DFT results

Q: What does r2SCAN meta-GGA give for Pb3Cd2Te5 [R-3m]?
A: The volume is 32.0 Å³ per atom.

Task: estimate the PET-MAD-S 1.6 (machine-learned potential) result for Ag8In3Sn [R3m].
Answer: volume 20.2 Å³ per atom

Q: What does DFT (PBEsol) give for Pt4GeTe5 [R-3m]?
A: The volume is 21.5 Å³ per atom.

Task: estimate the PET-MAD-S 1.6+D3(BJ) (machine-learned potential) result for Cu2HgSiS4 [I-42m] (at 4 GPa).
Answer: volume 18.0 Å³ per atom

Task: estimate the r2SCAN meta-GGA result for Sc4Zr2Al2SiC [I4/mmm] (-3.6% uniaxial strain along [100]).
Answer: volume 20.7 Å³ per atom

Q: What does DFT (PBEsol) give for SrCd2Au2Al2 [R-3m]?
A: The volume is 21.8 Å³ per atom.

Q: What does r2SCAN meta-GGA give for Y5CoLi4 [P4/mmm]?
A: The volume is 24.6 Å³ per atom.

Task: estimate the EAM (force field) result for W2CoAl3 [R-3m] (-3% biaxial strain in the (0001) plane) (remark: doubtful: it relaxed to a cell whose proportions differ from the given one's by over 8%).
Answer: volume 14.8 Å³ per atom

Task: estimate the PET-OMat-S+D3(BJ) (machine-learned potential) result for BiBr3 [P2_1/c] (+1% uniaxial strain along [010]).
Answer: volume 35.6 Å³ per atom
In experiments on unstrained BiBr3 (C2/m), the volume is 36.37 Å³/atom (diffraction).

Q: What does DFT (PBEsol) give for BaScAuTe3 [Cmcm] (-2.4% biaxial strain in the (001) plane)?
A: The volume is 28.1 Å³ per atom.

Task: estimate the DFT (PBEsol) result for BaPbTi2O6 [Pmm2].
Answer: volume 12.6 Å³ per atom

Task: estimate the MACE-MPA-0 (machine-learned potential) result for Sr3Ru2O7 [I4/mmm] (+2% biaxial strain in the (110) plane).
Answer: volume 13.8 Å³ per atom
When unstrained Sr3Ru2O7 (I4/mmm) is measured, the volume is 12.96 Å³/atom (diffraction).

Q: What does HSE06+D3(BJ) give for Nb2Se [P4/nmm] (+1% biaxial strain in the (001) plane)?
A: The volume is 17.5 Å³ per atom.
As measured, unstrained Nb2Se (C2/m) has a volume of 18.51 Å³/atom (diffraction).

Q: What does PET-MAD-S 1.6 (machine-learned potential) give for SrAs2Se3S [P1] (P1 order with 41% unlike pairs)?
A: The volume is 29.2 Å³ per atom.

Task: estimate the r2SCAN meta-GGA result for Na2PbZn2S4 [C2/m].
Answer: volume 23.4 Å³ per atom

Task: estimate the MACE-MPA-0 (machine-learned potential) result for CaPbY4O8 [F-43m].
Answer: volume 16.6 Å³ per atom

Q: What does HSE06 hybrid DFT give for FeCuC5N6O [I4mm] (+0.8% biaxial strain in the (110) plane)?
A: The volume is 20.1 Å³ per atom.

Q: What does DFT (PBEsol) give for Mn2Co2PdPt5Ni6 [Fmm2]?
A: The volume is 12.5 Å³ per atom.

Q: What does r2SCAN+D3(BJ) give for C18H10Cl2N2O4 [P2_1/c] (at 2 GPa)?
A: The volume is 9.1 Å³ per atom.
As measured, C18H10Cl2N2O4 (P21/c) at ambient pressure has a volume of 10.73 Å³/atom (300 K, diffraction).

Q: What does rVV10 give for C5H4O3 [P2_1/c] (at 6 GPa)?
A: The volume is 7.9 Å³ per atom.
In the lab, C5H4O3 (P21/c) at ambient pressure shows a volume of 10.32 Å³/atom (293 K, diffraction).

Task: estimate the MACE-MPA-0 (machine-learned potential) result for HfTiPt2Cu2In2 [I-4].
Answer: volume 17.5 Å³ per atom

Task: estimate the DFT (PBEsol) result for NiSeTe [P2_13].
Answer: volume 18.7 Å³ per atom

Task: estimate the PET-OMAD-S (machine-learned potential) result for PdSn4 [Ccce] (+2% biaxial strain in the (001) plane).
Answer: volume 24.0 Å³ per atom
Experiment gives unstrained PdSn4 (Ccce) a volume of 23.55 Å³/atom (diffraction).

Task: estimate the Stillinger-Weber (force field) result for Cd2ZnSSe2 [Cmc2_1] (-2.4% uniaxial strain along [100]).
Answer: volume 24.7 Å³ per atom

Task: estimate the SevenNet-0 (machine-learned potential) result for NiAgCu2 [P2/m] (+1% biaxial strain in the (100) plane).
Answer: volume 13.3 Å³ per atom

Task: estimate the HSE06+D3 result for CS2 [P42/mnm].
Answer: volume 31.0 Å³ per atom

Task: estimate the DFT (PBEsol) result for MgZn6Se5Te2 [R3m] (+1.6% biaxial strain in the (0001) plane).
Answer: volume 25.0 Å³ per atom

Task: estimate the DFT (PBEsol) result for Nb3Co8Zn [P3m1].
Answer: volume 12.0 Å³ per atom

Task: estimate the SevenNet-l3i5 (machine-learned potential) result for ScB4N5 [I-4].
Answer: volume 7.0 Å³ per atom

Q: What does PET-OMat-S (machine-learned potential) give for Hf4NbMoN6 [Amm2]?
A: The volume is 11.3 Å³ per atom.

Task: estimate the mBEEF result for BaMgAg [P4/nmm].
Answer: volume 32.3 Å³ per atom

Task: estimate the r2SCAN meta-GGA result for BAl3As2P2 [Pm].
Answer: volume 19.2 Å³ per atom